[GGA-PBE] orthorhombic MoW2S9 (molybdenum tungsten sulfide) in Cmmm: DOS near EF (about ±0.4 eV) = 0.611 states/eV per atom
[GGA-PBE] Fe4MnSi3 in Amm2: ΔHf = -0.4 eV/atom
[GGA-PBEsol] ZnPtF6 in R-3: me* = 2.71 m_e
[PBE+D3(BJ)] Ga3Al3P5As in Pmm2 (remark: doubtful): me* = 0.40 m_e
[GGA-PBE] tetragonal VNbO4 (vanadium niobium oxide) in P-42_1m: DOS near EF (about ±0.4 eV) = 0.382 states/eV per atom, near-EF spin polarization = 90.58 %, maximum site-projected spin moment = 1.651 μ_B
[SevenNet-l3i5 (machine-learned potential)] tetragonal Cu2HfVO4 (copper hafnium vanadium oxide) in P4/mmm, at 16 gigapascals: volume per atom = 10 Å^3/atom
[MACE-MPA-0+D3(BJ) (machine-learned potential)] trigonal Pt2S3Se in P3m1: ΔHf = -0.4 eV/atom
[r²SCAN] tetragonal LuNbO4 (lutetium niobate) in P-4m2: theoretical density = 8.190 g/cm³, average distance from each atom to its closest neighbor = 2.071 angstrom, cell parameter a = 3.551 angstrom, lattice constant c = 5.337 angstrom, ⟨d⟩ from the Lu site to its 4 NNs = 2.138 angstrom
[LDA] BiI3-type ferric chloride, +3% [11-20] uniaxial strain (remark: not the ground state): maximum site-projected spin moment = 3.867 μ_B, elastic strain energy = 2.452 meV per atom, uniaxial tensile stress (negative in compression) = 1.278 GPa [experiment: unstrained FeCl3 (R-3): ordered moment 4.3 μB (for Fe, at 4.2 K, by neutron diffraction)]
[Stillinger-Weber (force field)] trigonal Hg2Cd2S3Se in P3m1: C44 = 26.91 GPa, ν_VRH = 0.290, polycrystalline longitudinal sound velocity = 3.957 km s⁻¹, transverse elastic wave velocity in the polycrystal = 2.150 km s⁻¹, Debye temperature from elastic wave velocities = 242.1 K
[GGA-PBEsol] orthorhombic intermetallic MnFeCoNi9 in Amm2: ΔHf = 0.0 eV/atom
[rev-vdW-DF2] HfZrSe4 in P-3m1: calculated band gap = 0.2 eV
[AM05] InCrCN in P4/mmm: DOS near EF (about ±0.2 eV) = 0.576 states/eV per atom, average Fermi velocity = 3.414 10⁵ m/s, near-EF spin polarization = 57.72 %, maximum site-projected spin moment = 2.729 μ_B
[r²SCAN] V2H in I41/amd, -3% biaxial strain in the (001) plane, other dimensions held (remark: doubtful): elastic strain energy = 27.26 meV per atom
[GGA-PBEsol] tetragonal LaH2F in P4/mmm (remark: without LO-TO splitting): highest-frequency Γ mode without LO–TO splitting = 1181 1/cm
[HSE06] trigonal Sb2SSe2 in P3m1, at 3 gigapascals: calculated smallest direct gap = 0.407 eV [experiment: Sb2SSe2 (alloy, Pnma): band gap 1.25 eV (nanostructure, optical absorption)]
[LDA] tetragonal GaB2P3 in I-4m2 (remark: doubtful: the gap is so narrow that the bands may be inverted): hole effective mass (harmonic mean over directions) = 0.247 m_e
[SevenNet-l3i5 (machine-learned potential)] rhombohedral Ni3Pb2S2 (nickel lead sulfide) in R-3m, (0001) plane strained biaxially by +1.5%: elastic strain energy = 1.884 meV per atom, mean biaxial stress (tension positive) = 1.081 GPa
[HSEsol] orthorhombic BaPbRu2O6 (barium lead ruthenium oxide) in Imm2: maximum site-projected spin moment = 1.126 μ_B
[r²SCAN] hexagonal HfRuN2 (hafnium ruthenium nitride) in P-6m2: DOS near EF (about ±0.2 eV) = 0.632 states/eV per atom, average Fermi velocity = 2.919 10⁵ m/s
[GGA-PBEsol] trigonal TiCr3Al2C2 (titanium chromium aluminum carbide) in P3m1, shear strain of +2.25% between the [1-100] and [11-20] directions: average distance from each atom to its closest neighbor = 2.128 angstrom, distance from aluminum to the closest atom in its first coordination shell = 2.633 angstrom, maximum first-shell bond length around aluminum = 2.894 angstrom
[r²SCAN] trigonal CuBiSe2 (copper bismuth selenide) in P3m1: DOS near EF (about ±0.2 eV) = 0.416 states/eV per atom
[GGA-PBE] hcp titanium: bulk modulus B0 = 112 GPa [experiment: bulk modulus 108.4 GPa (α (hcp), 293 K)]
[HSEsol] MoW3Se8 (molybdenum tungsten selenide), nanosheet, in the MoW3S8 lattice: calculated smallest direct gap = 1.964 eV
[r²SCAN] AlAs (aluminum arsenide), (110) plane strained biaxially by +0.8% (remark: doubtful): me* = 0.32 m_e [experiment: unstrained AlAs (zincblende, F-43m): electron mass 0.35 m_e (300 K)]
[SevenNet-l3i5 (machine-learned potential)] cubic MgZnAl4O8 (magnesium zinc aluminum oxide) in F-43m: Hill shear modulus = 94.48 GPa, modulus of elasticity (Hill average) = 242.6 GPa, C11 = 263.7 GPa, C12 = 148.8 GPa, C44 = 131.8 GPa, ν_VRH = 0.284
[GGA-PBE] spinel HgAl2S4 (remark: doubtful): average electronic part of the relative permittivity = 7.734, polarization-averaged long-wavelength refractive index = 2.781
[GGA-PBE] trigonal B3PAsSb in P3m1: hole effective mass (harmonic mean over directions) = 0.252 m_e, Hill shear modulus = 111.5 GPa, modulus of elasticity (Hill average) = 257.4 GPa, C11 = 279.1 GPa, C12 = 49.13 GPa
[LDA] monoclinic Ga2BP3 in Cc: static εr = 12
[LDA] rhombohedral Zn3InGaO6 (zinc indium gallium oxide) in R3m: volume per atom = 12 Å^3/atom
[GGA-PBEsol] Au (gold), (001) plane strained biaxially by +1.6%: theoretical density = 19.20 g/cm³, average distance from each atom to its closest neighbor = 2.868 angstrom, distance from gold to the closest atom in its first coordination shell = 2.868 angstrom, maximum first-shell bond length around gold = 2.931 angstrom, ε⊥ (normal to the (001) plane) = -2.845 % [experiment: unstrained Au (native gold, Fm-3m): density 19.3 g/cm³]
[rev-vdW-DF2] hexagonal MoVS2Se2 in P-6m2: DOS near EF (about ±0.2 eV) = 0.274 states/eV per atom, near-EF spin polarization = -5.37 %, maximum site-projected spin moment = 0.762 μ_B